## Fe4NiGa2 (space group R-3m)
r2SCAN results
density of states within about 0.4 eV of the Fermi energy: 0.552 states/eV per atom
spin polarization ratio near the Fermi energy: -29.99 %
highest spin moment of any atom: 2.675 μB

## hexagonal MgTi2C (space group P63/mmc, no. 194), neutral Ti vacancy, 32-atom supercell, elemental reference states
TM results
remark: doubtful: it includes the strain energy of another functional's geometry
E_f: 4.54 eV

## tetragonal Sr2Mg4InGe3 (space group P-4m2, no. 115), neutral Ge on the Mg site (site 2 of 3), cell size N_atoms = 30
r2SCAN results
average outward breathing displacement of the defect's nearest neighbours: -0.061 Å
max. displacement of host atoms: 0.111 Å

## tetragonal Ni5AsTe2 (space group I4/mmm, no. 139), freestanding sheet, thickness of 2 layers
rVV10 results
workfunction: 4.27 eV

## monoclinic Sn2TiS4Se2 (space group C2/m, no. 12)
LDA results
remark: doubtful: it includes the strain energy of another functional's geometry
ΔHf: -0.68 eV atom⁻¹

## monoclinic ZnAu2F8 (space group P21/c, no. 14), Ag substituting for Zn, sublattice concentration 1/4
vdW-DF2 results
total spin magnetic moment of the cell: 1.001 μB
highest spin moment of any atom: 0.506 μB

## tetragonal ordered IrIn0.5Ga0.5(1 1 0) (space group P4/mmm, no. 123), 6.3 Å thin film
MACE-MPA-0 (machine-learned potential) results
surface energy: 1.44 J/m^2

## monoclinic Mg2Al2S5 (space group C2/m, no. 12)
r²SCAN+D3(BJ) results
remark: doubtful
me*: 0.45 m₀

## rhombohedral ordered Mg0.2Cd0.8S(11-20) (space group R3m, no. 160), 4.1 Å thin film
HSE06 results
calculated minimum vertical band gap: 3.336 eV

## orthorhombic Y6Rh5Pd (space group Cmmm, no. 65)
vdW-DF3-opt2 results
remark: doubtful: it includes the strain energy of another functional's geometry
ΔHf: -0.88 eV atom⁻¹

## hexagonal Co (space group P6/mmm, no. 191)
MEAM (force field) results
volume: 11.2 Å3/atom
experiment: Co (Fm-3m): volume = 11.13 Å³/atom (291 K, diffraction)

## monoclinic In3BiTe(0 1 0) (space group P21/m, no. 11), 9.4 Å thin film
HSE06 results
remark: doubtful: it includes the strain energy of another functional's geometry
surface energy: 0.15 J/m^2

## monoclinic RbTlS(1 1 0) (space group C2/m, no. 12), 4.2 Å thin film
r2SCAN results
remark: doubtful: it includes the strain energy of another functional's geometry
surface energy: 0.16 J/m^2

## Ca3Mg3In8 (space group C2/m), neutral Mg-on-Ca antisite (17-fold site), 28-atom cell, from the pure elements
r2SCAN results
E_f: 1.78 eV

## tetragonal CaIn2Ir4Sn4(0 0 1) (space group I-42m, no. 121), 14.5 Å thin film
MGGAC results
workfunction: 4.98 eV

## hexagonal perovskite BaNiO3, Si substituting for O, sublattice concentration 1/18
MS-PBEl results
total spin magnetic moment of the cell: 4 μB
highest spin moment of any atom: 0.793 μB

## LiCl2 (space group P-1), (100) surface, 10.5 Å film
HISS results
remark: doubtful: it includes the strain energy of another functional's geometry
surface energy: 0.11 J/m^2

## HfTi2VN4 (space group P4mm), neutral N vacancy (next to 4 Hf, 1 Ti and 1 V), 32-atom cell, from the pure elements
PBEsol results
remark: doubtful: the cells may be in different spin or electronic states, so their differences needn't come from the stated change
E_f: 3.07 eV

## cubic BNbO4 (space group F-43m, no. 216)
SevenNet-l3i5 (machine-learned potential) results
lowest optical phonon frequency at Γ (imaginary shown as negative): -100.1 1/cm

## rhombohedral Ba8Sr6Ir (space group R-3, no. 148)
PBEsol results
calculated VBM–CBM gap: 0.00 eV

## rhombohedral KInH (space group R-3m, no. 166), neutral Kr at an interstitial site, cell size N_atoms = 24
PBEsol results
calculated gap between the highest occupied and lowest unoccupied levels: 0.000 eV

## monoclinic In2TiF6(0 1 0) (space group C2/m, no. 12), 15.0 Å thin film
HSE06 results
calculated minimum vertical band gap: 2.304 eV

## orthorhombic Pd6CuZn2(1 0 0) (space group Fmmm, no. 69), 6.0 Å thin film
r2SCAN results
surface energy: 1.63 J/m^2

## LiCl (space group P63/mmc)
HSE06 results
volume: 16.7 Å3/atom
experiment: LiCl (Fm-3m): volume = 17.00 Å³/atom (diffraction)